DFT results

compound  symmetry  case  method  remark  result  measured
trigonal GaIn2P3  P3m1  neutral P vacancy (next to 1 Ga and 3 In), 24-atom cell  B3LYP  doubtful  theoretical width of the largest electronic gap close to E_F 0.488 eV; total spin moment per cell 0.500 μ_B; highest spin magnetic moment among all atomic sites 0.061 μ_B  -
trigonal AlGaIn4N6  P3m1  neutral N vacancy (site 2 of 6), 36-atom cell  LDA  -  theoretical width of the largest electronic gap close to E_F 0.578 eV; theoretical HOMO-LUMO energy gap ΔE_HL 0.000 eV  -
As2S3  C2/m  neutral S vacancy (site 3 of 3), 30-atom cell  HSE06@PBE  -  theoretical width of the largest electronic gap close to E_F 1.217 eV; theoretical HOMO-LUMO energy gap ΔE_HL 1.217 eV  undoped As2S3 (amorphous): optical gap = 2.32 eV (298 K, Tauc gap)
cubic AlH4Li  P-43m  Ge-for-Al substitution, 1 in 8  PBEsol  -  theoretical width of the largest electronic gap close to E_F 3.550 eV; theoretical HOMO-LUMO energy gap ΔE_HL 0.000 eV  -
tetragonal Pb2SSe  P4/nmm  neutral Cu interstitial, 32-atom cell  r²SCAN  -  theoretical width of the largest electronic gap close to E_F 0.495 eV; theoretical HOMO-LUMO energy gap ΔE_HL 0.000 eV  undoped PbS0.5Se0.5 (alloy, Fm-3m): band gap = 0.33 eV (300 K)
tetragonal O2Ti  I4/m  -  HSE06  -  theoretical width of the largest electronic gap close to E_F 3.057 eV; theoretical HOMO-LUMO energy gap ΔE_HL 3.057 eV  O2Ti (phase not stated): band gap = 3.21 eV (approximate)
Zr3SiO8  Cmmm  -  PBEsol  -  theoretical width of the largest electronic gap close to E_F 2.508 eV; theoretical HOMO-LUMO energy gap ΔE_HL 2.508 eV  -
half-Heusler PtSnTi  -  neutral O interstitial, 24-atom cell  PBEsol  -  theoretical width of the largest electronic gap close to E_F 0.271 eV; theoretical HOMO-LUMO energy gap ΔE_HL 0.271 eV  -
Si3Sn  P-4m2  under +1.6% of biaxial strain in the (001) plane  HSE06  -  theoretical width of the largest electronic gap close to E_F 0.918 eV; theoretical HOMO-LUMO energy gap ΔE_HL 0.918 eV  -
triclinic Se7Te2  P1  -  PBE+D3  doubtful  theoretical width of the largest electronic gap close to E_F 0.679 eV; theoretical HOMO-LUMO energy gap ΔE_HL 0.679 eV  -
trigonal Al2K2O7Sb2  P-3m1  Si-for-Sb substitution, 1 in 4  PBE+D3  -  theoretical width of the largest electronic gap close to E_F 1.516 eV; theoretical HOMO-LUMO energy gap ΔE_HL 1.516 eV  -
rhombohedral Al2Te3  R3  -  rVV10  -  theoretical width of the largest electronic gap close to E_F 0.594 eV; theoretical HOMO-LUMO energy gap ΔE_HL 0.594 eV  Al2Te3 (phase not stated): band gap = 2.5 eV
cubic Al4As3P  P-43m  Zn-for-Al substitution, 1 in 16  LDA  -  theoretical width of the largest electronic gap close to E_F 1.347 eV; theoretical HOMO-LUMO energy gap ΔE_HL 0.000 eV  -
InAlO3  R3m  Ge substituting for In, 25% Ge  PBEsol  -  theoretical width of the largest electronic gap close to E_F 1.952 eV; theoretical HOMO-LUMO energy gap ΔE_HL 0.000 eV  -
monoclinic Al3PSb2  Cm  neutral Sb vacancy, 30-atom cell  PBEsol  -  theoretical width of the largest electronic gap close to E_F 0.492 eV; theoretical HOMO-LUMO energy gap ΔE_HL 0.000 eV  -
orthorhombic Ba2I2O  Ibam  -  HSE06@PBE  -  theoretical width of the largest electronic gap close to E_F 4.321 eV; theoretical HOMO-LUMO energy gap ΔE_HL 4.321 eV  -